We ran HSE on CaO$_{2}$ [I4/mmm, No. 139] and found that its highest zone-centre vibrational wavenumber from HSE06, excluding the LO shift is 963 1/cm.
When IBr [Cmcm] is calculated with HSE06+D3, the highest zone-centre vibrational wavenumber from HSE06, excluding the LO shift is 191 1/cm, the relative contribution of the most intense peak to the total infrared intensity at the HSE06 level is 56 %, the IR intensity of the strongest mode (HSE06) is 269 km/mol per formula unit, the HSE06 total integrated infrared absorption intensity per unit volume is 6.74 km/mol per Å³ and the wavenumber of the most intense infrared band calculated with HSE06 is 106 1/cm.
We ran HSE on BaZn(CO$_{3}$)F$_{2}$ [P6$_{3}$/m, No. 176] and found that its highest zone-centre vibrational wavenumber from HSE06, excluding the LO shift is 1500 1/cm, its absolute Raman efficiency of the dominant line above 50 cm⁻¹ at the HSE06 level is 54.8 10⁻⁹ per cm and steradian, its total Raman scattering efficiency above 50 cm⁻¹ (HSE06, LO modes excluded) is 129.3 10⁻⁹ per cm and steradian, its fraction of the total integrated Raman intensity in the strongest peak (HSE06) is 42 % and its position of the strongest Raman peak (HSE06) is 162 1/cm.
When AlAgK2As2 [Ibam] is calculated with HSE, the highest zone-centre vibrational wavenumber from HSE06, excluding the LO shift is 353 1/cm, the IR intensity of the strongest mode (HSE06) is 513 km/mol per formula unit, the HSE06 total integrated infrared absorption intensity per unit volume is 6.92 km/mol per Å³, the relative contribution of the most intense peak to the total infrared intensity at the HSE06 level is 44 % and the wavenumber of the most intense infrared band calculated with HSE06 is 285 1/cm.
We ran HSE on Cu$_{2}$ZnBSe$_{3}$Br [Pmn2$_{1}$, No. 31] and found that its highest zone-centre vibrational wavenumber from HSE06, excluding the LO shift is 747 1/cm, its IR intensity of the strongest mode (HSE06) is 766 km/mol per formula unit, its HSE06 total integrated infrared absorption intensity per unit volume is 10.76 km/mol per Å³, its relative contribution of the most intense peak to the total infrared intensity at the HSE06 level is 43 % and its wavenumber of the most intense infrared band calculated with HSE06 is 677 1/cm.
In the lab, Ni3V2O8 (Cmce) shows a highest zone-centre phonon of 885 cm⁻¹ (orthorhombic Kagome-staircase, powder, 300 K, FTIR transmission). When Ni3V2O8 [Cmce] is calculated with HSE, the highest zone-centre vibrational wavenumber from HSE06, excluding the LO shift is 921 1/cm, the IR intensity of the strongest mode (HSE06) is 2738 km/mol per formula unit, the HSE06 total integrated infrared absorption intensity per unit volume is 81.66 km/mol per Å³ and the relative contribution of the most intense peak to the total infrared intensity at the HSE06 level is 24 %.
When SrLaO$_{2}$(O$_{2}$) [Cm, No. 8] is calculated with HSE, the highest zone-centre vibrational wavenumber from HSE06, excluding the LO shift is 1276 1/cm, the absolute Raman efficiency of the dominant line above 50 cm⁻¹ at the HSE06 level is 256.3 10⁻⁹ per cm and steradian, the total Raman scattering efficiency above 50 cm⁻¹ (HSE06, LO modes excluded) is 919.3 10⁻⁹ per cm and steradian, the fraction of the total integrated Raman intensity in the strongest peak (HSE06) is 28 % and the position of the strongest Raman peak (HSE06) is 1276 1/cm.
We ran HSE on CaMnSiS$_{4}$ [Ama2, No. 40] and found that its highest zone-centre vibrational wavenumber from HSE06, excluding the LO shift is 557 1/cm.
When langasite-type Ba$_{3}$Fe$_{3}$TaSi$_{2}$O$_{14}$ is calculated with HSE, the highest zone-centre vibrational wavenumber from HSE06, excluding the LO shift is 995 1/cm, the IR intensity of the strongest mode (HSE06) is 4353 km/mol per formula unit, the HSE06 total integrated infrared absorption intensity per unit volume is 61.98 km/mol per Å³, the relative contribution of the most intense peak to the total infrared intensity at the HSE06 level is 21 % and the wavenumber of the most intense infrared band calculated with HSE06 is 536 1/cm.